Computed values

When SrEuSi₃Ge in #44 is calculated with r2SCAN meta-GGA, the total magnetic moment per atom is 1.14 μB per atom.
When the (100) surface of FeCoB2 in Pmn21 (4.5 Å film) is calculated with DFT (PBEsol), the total magnetic moment per atom is 0.36 μB per atom.
We ran DFT (PBE) on MgCr₂Se₄ in #227 and found that its total magnetic moment per atom is 0.86 μB per atom.
We ran DFT (PBEsol) on a (111)-oriented film of PtSn₂ (around 11 angstroms thick, outermost tin swapped out for ruthenium) and found that its total magnetic moment per atom is 0.19 μB per atom.
When the (11-20) surface of NiPt in P-6m2 (5.4 Å film) is calculated with vdW-DF-cx, the total magnetic moment per atom is 0.55 μB per atom.
We ran DFT (PBE) on L12 Ni₃Pd and found that its total magnetic moment per atom is 0.61 μB per atom. As measured, Ni0.75Pd0.25 (alloy, Fm-3m) has a saturation moment per atom of 0.59 μB.
When the (10-10) surface of CoAg in R-3m (4.6 Å film) is calculated with DFT (PBEsol), the total magnetic moment per atom is 0.90 μB per atom.
We ran DFT (PBE) on the (001) surface of AuCuFe2Bi2 in P-4m2 (7.6 Å film) and found that its total magnetic moment per atom is 0.90 μB per atom.
We ran DFT (PBEsol) on a 2D sheet of FeNiI₂Br₂ and found that its total magnetic moment per atom is 1.00 μB per atom.
We ran DFT (PBEsol) on Mn₂NiCuSb₂ in #115 and found that its total magnetic moment per atom is 1.42 μB per atom.
We ran DFT (PBEsol) on a (110)-oriented film of MnRh (around 8 angstroms thick, outermost manganese swapped out for titanium) and found that its total magnetic moment per atom is 0.98 μB per atom.
When LaCo3Ni2 in Cmmm is calculated with DFT (PBEsol), the total magnetic moment per atom is 0.78 μB per atom.
When the Fe₃Ni₂ (0001) surface in #166 (d_slab = 4.0 Å) is calculated with vdW-DF2, the total magnetic moment per atom is 1.95 μB per atom.
When NaCrSe₂ in #166 is calculated with r2SCAN meta-GGA, the total magnetic moment per atom is 0.75 μB per atom. Experimentally, it has a saturation moment per atom of 0.75 μB (single crystal, in a saturating field, 2 K, SQUID magnetometry).
We ran DFT (PBE) on the NaCrSSe (11-20) surface in #160 (d_slab = 3.7 Å) and found that its total magnetic moment per atom is 0.75 μB per atom.
When the (110) surface of EuS in Fm-3m (12.1 Å film) is calculated with DFT (PBEsol), the total magnetic moment per atom is 3.48 μB per atom.
When the Fe₃Co₂Ni (100) surface in #65 (d_slab = 7.6 Å) is calculated with DFT (PBE), the total magnetic moment per atom is 2.10 μB per atom.
We ran AM05 on Co₃Ru in #221 and found that its total magnetic moment per atom is 0.74 μB per atom.
When GeCr₂SiTe₆ in #146 is calculated with vdW-DF2, the total magnetic moment per atom is 0.60 μB per atom.
We ran DFT (PBEsol) on a (0001)-oriented film of Fe (around 10 angstroms thick, outermost iron swapped out for nickel) (remark: doubtful) and found that its total magnetic moment per atom is 0.47 μB per atom.
We ran PW91 on a (001)-oriented film of CoAl₅ (film thickness ~13 Å, {111}-oriented with respect to the parent cubic axes, Fe in place of the outermost Al) and found that its total magnetic moment per atom is 0.34 μB per atom.
We ran DFT-LDA on the (10-10) surface of MnZnTe2 in P-3m1 (14.2 Å film) and found that its total magnetic moment per atom is 1.17 μB per atom.
When a (10-10) film of ZnO (about 14 Å thick, with Ni for the outermost Zn) is calculated with r2SCAN meta-GGA, the total magnetic moment per atom is 0.20 μB per atom.
When the HfVSe₄ (001) surface in #14 (d_slab = 6.0 Å) is calculated with r2SCAN meta-GGA, the total magnetic moment per atom is 0.17 μB per atom.
When V2Sn2S6TeSe in P3m1 is calculated with rVV10, the total magnetic moment per atom is 0.18 μB per atom.
We ran DFT (PBE) on MoCoSi in #216 and found that its total magnetic moment per atom is 0.26 μB per atom.
We ran DFT (PBEsol) on the MnFePtNi (110) surface in #99 (d_slab = 9.5 Å) and found that its total magnetic moment per atom is 1.92 μB per atom.
We ran optB86b-vdW on a (001)-oriented film of Mo₂Fe (film thickness ~13 Å, {110}-oriented with respect to the parent cubic axes, Re in place of the outermost Mo) and found that its total magnetic moment per atom is 0.75 μB per atom.
When MnZn₃S₄ in #221 is calculated with DFT-LDA, the total magnetic moment per atom is 0.54 μB per atom.
We ran DFT-LDA on a (111)-oriented film of Ni (around 14 angstroms thick, outermost nickel swapped out for ruthenium) and found that its total magnetic moment per atom is 0.27 μB per atom.
When the Cu3Au-type PtNi₃ (111) surface (d_slab = 4.2 Å) is calculated with DFT (PBE), the total magnetic moment per atom is 0.66 μB per atom.
When HfTaTiRuO₈ in #2 is calculated with HSE06 hybrid DFT, the total magnetic moment per atom is 0.08 μB per atom.